compound & space group & case & method & remark & result & measured \\
\hline
SrMgS2 & R-3m & - & HSE06@PBE & - & theoretical lowest direct bandgap 4.285 eV & - \\
cubic perovskite CaZrO$_3$ & - & - & GW (G0W0@LDA) & - & theoretical bandgap 5.12 eV & - \\
Ca$_3$In & #225 & - & CHGNet 0.3.0 (machine-learned potential) & - & V/N 32.3 Å^3/atom & - \\
Pd$_4$Se$_3$S$_5$ & #146 & -1.6% biaxial strain in the (0001) plane & GGA-PBEsol & - & V/N 17.5 Å^3/atom & - \\
BaC$_2$ & #166 & - & GGA-PBE & - & V/N 19.6 Å^3/atom & - \\
rock-salt KCl & Fm-3m & at 8 GPa & r²SCAN & - & lattice parameter a 5.821 Å; ρ 2.510 g/cm3; mean NN distance 2.911 Å; min. Cl–1NN distance 2.911 Å; largest Cl–ligand distance in the first coordination shell 2.911 Å; volume strain ε$_V$ -20.68 % & KCl (Fm-3m) at ambient pressure: density = 1.984 g/cm³ (single crystal, 293 K); KCl (rock salt, Fm-3m) at ambient pressure: a = 6.291 Å \\
Hf$_2$ZrSi$_2$N$_5$ & #139 & - & GGA-PBE & - & V/N 11.0 Å^3/atom & - \\
ZnSnPSb & #24 & - & GGA-PBE & doubtful: it includes the strain energy of another functional's geometry & ΔE$_f$ -0.08 eV atom⁻¹ & - \\
trigonal Te & #152 & +2% biaxial strain in the (0001) plane, other dimensions held & PBE+D3(BJ) & doubtful: the gap is so narrow that the bands may be crossed or inverted & theoretical lowest direct bandgap 0.097 eV & unstrained Te (P3121): band gap = 0.33 eV \\
AlSn$_2$N & #194 & - & PET-OMAD-S (machine-learned potential) & - & ΔE$_f$ 0.32 eV atom⁻¹ & - \\
GeSb2Se2Te2 & - & sheet & rVV10 & doubtful & E$_{vac}$ − E$_{VBM}$ 5.97 eV & - \\
gamma-TeO$_2$ & - & +1% biaxial strain in the (100) plane & GGA-PBE & - & lattice parameter a 4.469 Å; lattice constant b 5.162 Å; lattice parameter c 8.908 Å; ρ 5.157 g/cm3; mean NN distance 1.899 Å; min. O–1NN distance 1.880 Å & TeO2 (P212121): a = 4.351, b = 4.898, c = 8.576 Å (diffraction, on the paper's own axes); unstrained TeO2 (P41212): density = 5.9 g/cm³ \\
RuCoNiAl & #216 & - & GGA-PBEsol & - & softest optical mode frequency at q = 0 (negative if unstable) 208.1 cm-1 & - \\
TiTaCSi & #160 & at 6 GPa & r²SCAN & - & theoretical bandgap 0.00 eV & - \\
HgNSe$_3$ & #12 & - & LDA & - & density of states N(E) averaged over approximately E$_F$ ± 0.2 eV 0.381 states/eV per atom & - \\
tetragonal Ru2Si3 & P-4c2 & -0.75% biaxial strain in the (001) plane & SevenNet-l3i5 (machine-learned potential) & - & strain energy 1.546 meV per atom; direction-averaged in-plane stress σ$_{ip}$ (positive for tension) -2.260 GPa & - \\